Crystal  Symmetry  Case  Functional  Result  experiment
Ag5BiS4  Cmc2_1, #36  -  r2SCAN+D4  E_form -0.2 eV per atom  -
Cs4CrSiP4  I222, #23  -  r2SCAN+rVV10  E_form -0.6 eV per atom  -
V2O5  Cc  -  r2SCAN  E_form -2.4 eV per atom  V2O5 (Pmmn): formation enthalpy = -373 kcal/mol (298 K)
EuIF  R-3m  -  r2SCAN+rVV10  cell volume per atom 28 Å^3/atom  -
WMn2FeP4  Cc, #9  -  r2SCAN  net magnetization 0.5 μB/atom  -
NaNi3O6  Cm, #8  -  r2SCAN+U  cell volume per atom 12 Å^3/atom  -
NaB3S  P4/mbm, #127  -  PBE  E_form -0.3 eV per atom  -
Si3B7C3P7  R3m, #160  -  PBE  density 3.00 g cm⁻³; decomposition energy (negative if stable) 39 meV/atom; cohesive energy 5.59 eV per atom; Fermi-level density of states 0.05 per eV per atom  -
UCr4C4  I4/m, #87  nonmagnetic calculation  r2SCAN  E_form -0.1 eV per atom  -
KSrH3  P4/nmm  -  PBE  cell volume per atom 18 Å^3/atom  -
CrGeO4  Cm  -  r2SCAN+U  density 5.55 g cm⁻³; decomposition energy (negative if stable) 26 meV/atom; Fermi-level density of states 0.12 per eV per atom  -
Li4BaTe3  R-3m, #166  -  HSE06  calculated bandgap 2.8 eV  -
ErVO4  I41/a  -  PBE  cell volume per atom 12 Å^3/atom  ErVO4 (I41/amd): volume = 13.17 Å³/atom (diffraction)
TaVO4  Pnc2, #30  -  r2SCAN+rVV10  density 7.55 g cm⁻³; cohesive energy 7.09 eV per atom  -
Eu2SeF2  P-3m1, #164  -  PBE  net magnetization 2.8 μB/atom  -
Li3SrTaO5  P-1  -  r2SCAN  cell volume per atom 13 Å^3/atom  -
Li2BaPb  Fm-3m, #225  -  r2SCAN  E_form -0.5 eV per atom  -
KPt2ScO6  Cmcm, #63  -  r2SCAN  net magnetization 0.0 μB/atom  -
CdCl2-type NiCl2  R-3m  -  PBE+U+D3  electronic contribution to the dielectric constant 3.71; frequency of the softest optical mode at the Brillouin-zone center 161 1/cm; highest zone-centre vibrational frequency including the LO shift 293 1/cm  -
Sr3ThAs2Te2  R-3m  -  HSE06  calculated bandgap 1.3 eV  -
Mn3Si4O12  P4/nbm  -  r2SCAN+U+rVV10  density 3.97 g cm⁻³  -
EuH2B2O5  P31m  -  r2SCAN  density 5.18 g cm⁻³; decomposition energy (negative if stable) 221 meV/atom; cohesive energy 5.48 eV per atom  -
greenalite (Fe3Si2O5(OH)4)  P31m, #157  -  r2SCAN+U  density 3.31 g cm⁻³; decomposition energy (negative if stable) -6 meV/atom  density = 3.15 g/cm³ (greenalite, calculated from X-ray cell)
Li2Ta2N3  P6_3/mmc, #194  -  r2SCAN  maximum on-site magnetic moment 0.09 μB; saturation magnetization 0.11 T; Fermi-level spin polarization magnitude 56 %; energy gain of the FM state over the most stable alternative spin configuration 7 meV per magnetic atom  -